Calculated properties

| Formula | Space group | System | Method | Remark | Result | experimental value |
|---|---|---|---|---|---|---|
| InScZr (100) | I4mm | t_film = 6.6 Å | r²SCAN | - | mean distance to the nearest neighbour 3.050 Å; distance between the film's outermost nuclei 4.995 Å; shortest distance between two atoms 2.976 Å | - |
| theta-aluminium oxide | - | - | LC-ωPBE | - | theoretical widest gap near the Fermi level 12.26 eV; theoretical gap between filled and empty levels 12.26 eV | band gap = 7.4 eV (θ) |
| InMn2GaO6 | R3 | - | HSE | doubtful | theoretical widest gap near the Fermi level 1.417 eV | - |
| HfSe4TaTe2Zr | Cm | - | HSE06+D3(BJ) | - | theoretical band gap 0.00 eV | - |
| LiAg3Ru2O6 | C2/m | - | r²SCAN | - | net moment 0.33 μB per atom | - |
| BaPt2Zn4 | P42/mnm | (100) surface, 7.9 Å film | r²SCAN | - | surface energy 1.08 J/m² | - |
| B2Ba2CoO6 (010) | C2/m | t_film = 7.9 Å | HISS | not the ground state | largest spin moment on one atom 2.713 μB | - |
| Bi4Ca10O3 | I4/mmm | - | GGA-PBEsol | - | lattice constant a 4.729 Å; lattice constant c 36.28 Å | - |
| BiCs2I6In (10-10) | R-3 | t_film = 5.1 Å | r2SCAN+D3(BJ) | - | electron affinity 3.89 eV | - |
| wolframite-type NiMoO4 | P2/c | - | vdW-DF2 | not the ground state | largest spin moment on one atom 1.512 μB | NiMoO4 (C2/m): ordered moment = 1.62 μB (for Ni, 1.5 K, neutron powder diffraction) |
| CuGaO4Si | I212121 | neutral fluorine interstitial (F_i), supercell size: 28 atoms | r2SCAN+rVV10 | - | net spin moment of the cell 1 μB; largest spin moment on one atom 0.353 μB | - |
| MgZn3O4 | Cmmm | Sn substituting for Zn (site 2 of 2), 1 in 12 | vdW-DF2 | doubtful: it includes the strain energy of another functional's geometry | substitution energy 2.24 eV | - |
| Au2Ba2LuScTe6 | C2/m | - | SevenNet-l3i5 (machine-learned potential) | - | bulk modulus 33 GPa | - |
| BaSr2Ga2Si2 | - | (010) film, about 12 Å thick (on the ordered crystal's own axes) | HSE | - | work function 3.36 eV | - |
| Pt8Rh | I4/mmm | - | HSE | - | theoretical band gap 0.00 eV | - |
| rhombohedral elemental antimony | R-3m | - | GGA-PBEsol | doubtful: the k-mesh, or the interpolation on it, may be too coarse | density of states within about 0.4 eV of the Fermi level 0.227 states/eV per atom | - |
| In8P3AsSb4 | Pm | neutral In vacancy (site 7 of 8), 32-atom cell | r²SCAN | - | mean outward shift of the defect site's first shell of neighbours -0.130 Å; largest shift of a host atom 0.463 Å | - |
| Pb3Se3SnTe | Amm2 | - | HSE | - | theoretical gap between filled and empty levels 0.193 eV | - |
| Mg3YZn3 (0001) | P63/m | t_film = 11.4 Å | N12-SX | - | theoretical band gap 0.00 eV | - |
| VGaO3 | P63/mmc | - | r2SCAN0 | - | theoretical widest gap near the Fermi level 4.110 eV; theoretical gap between filled and empty levels 4.110 eV; largest spin moment on one atom 1.892 μB | - |
| MoAl5 | C2/c | Y substituting for Mo, 1 in 6 | HSE12 | - | density of states within about 0.4 eV of the Fermi level 0.171 states/eV per atom | - |
| Au2Ba2GeMg2Si3 | C2 | - | OFR2 | - | theoretical band gap 0.00 eV | - |
| Ga2AlB2As5 | R3m | neutral As vacancy (next to 4 B), 30-atom cell | r²SCAN | - | mean outward shift of the defect site's first shell of neighbours 0.454 Å; largest shift of a host atom 0.558 Å | - |
| Nb2Pt3S6Se4 | P3m1 | neutral platinum antisite on the sulfur site (Pt_S) (site 3 of 6), supercell size: 45 atoms | r2SCAN+D3(BJ) | - | density of states within about 0.4 eV of the Fermi level 0.321 states/eV per atom | - |